Calculated properties

Ba3In2O5Se (space group P4/mmm); HSE06 hybrid DFT; computed energy gap: 1.44 eV
PbTe (space group P63/mmc), +1.6% uniaxial strain along [11-20], other dimensions held; r2SCAN meta-GGA; computed energy gap: 0.35 eV [experiment: unstrained PbTe (Fm-3m): band gap 0.3 eV (298 K)]
cubic HfRhBi (space group F-43m); HSE06 hybrid DFT; computed energy gap: 0.76 eV
Cs2NaRhCl6 (space group Fm-3m); DFT (PBEsol); computed energy gap: 1.27 eV
monoclinic Cd3TeS2 (space group C2); DD-r2SCANH; computed energy gap: 1.52 eV
tetragonal HfTiCu (space group I4mm); AM05+SOC; computed energy gap: 0.00 eV
TiGe3N4O2 (space group P1); DD-PBE0; computed energy gap: 5.04 eV
tetragonal MgSe (magnesium selenide) (space group P42/mnm), +0.8% biaxial strain in the (100) plane; DFT (PBEsol); computed energy gap: 2.48 eV [experiment: unstrained MgSe (zincblende, F-43m): band gap 4.0 eV]
tetragonal V2Pd (space group P4/nmm), at 6 GPa; DFT-LDA; computed energy gap: 0.00 eV
rhombohedral In4AlPAs4 (space group R3m), -3% uniaxial strain along [11-20], other dimensions held; AK13; computed energy gap: 1.17 eV
MgAl (space group Cmcm); HSE06 hybrid DFT; computed energy gap: 0.00 eV [experiment: MgAl (phase not stated): band gap 0 eV (metallic, no gap)]
tetragonal Ni3Al (trinickel aluminide) (space group I4/mmm); DFT-LDA; computed energy gap: 0.00 eV [experiment: Ni3Al (Cu3Au type, Pm-3m): band gap 0 eV (a metal, no gap)]
rhombohedral In4GaAs3Sb2 (space group R3m), +0.5% biaxial strain in the (11-20) plane; SOGGA; computed energy gap: 0.00 eV
Sr2Fe2OS2F2 (space group I4/mmm); DFT (PBEsol); computed energy gap: 0.00 eV
rhombohedral Ag2Ga2S3Se (space group R3m); HSE06+D3(BJ); computed energy gap: 0.00 eV
tetragonal B2NP (space group P-4m2); HSE06 hybrid DFT; computed energy gap: 1.31 eV
monoclinic BaSb (space group C2/m); HSE06 hybrid DFT; computed energy gap: 0.00 eV
triclinic PtS2Cl6 (space group P-1), at 4 GPa; DD-PBE0; computed energy gap: 3.17 eV
triclinic ordered Hf0.75Zr0.25O2 (space group P1); HSE06 hybrid DFT; computed energy gap: 5.76 eV
Mg2Sc2MoWO8 (space group C2/m), at 15 GPa; HISS (remark: not the ground state; doubtful); computed energy gap: 2.44 eV
tetragonal Sr2PtSe (space group P4/mmm), on the lattice of Ba2PtSe; DFT-LDA; computed energy gap: 0.87 eV
HfSnSe4 (space group C2/m); HSE06+D3(BJ); computed energy gap: 0.88 eV
tetragonal SrAuSn (space group P4/nmm), on the lattice of SrRhSn; DFT (PBEsol); computed energy gap: 0.00 eV
orthorhombic ordered Sr2As0.5P0.5 (space group Cmcm); DFT-LDA; computed energy gap: 0.00 eV
orthorhombic CuSiO3 (copper(II) metasilicate) (space group Pmma), +1% biaxial strain in the (001) plane, other dimensions held; HSE06+D3(BJ) (remark: not the ground state); computed energy gap: 3.85 eV [experiment: unstrained CuSiO3 (dehydrated dioptase, R-3): band gap 3.52 eV (powder, 300 K, UV-VIS reflectance)]
TlBr2I (space group P63/mmc); HISS; computed energy gap: 3.13 eV
orthorhombic Al3PSb2 (space group Imm2), +1.5% biaxial strain in the (001) plane; DD-r2SCANH; computed energy gap: 1.54 eV
cubic Mn2OsSi (space group F-43m); HSE06 hybrid DFT (remark: not the ground state); computed energy gap: 0.00 eV
trigonal Ti2Ru3Sn (space group P-3m1), on the lattice of Sc2Ru3Sn; HSE06 hybrid DFT; computed energy gap: 0.97 eV
rhombohedral CuGePS (space group R3m); HSEsol; computed energy gap: 0.61 eV
SnCd4Se5 (space group I-4); HSE06 hybrid DFT; computed energy gap: 1.87 eV
cubic Mo6IrPt (space group Pm-3); r2SCAN meta-GGA; computed energy gap: 0.00 eV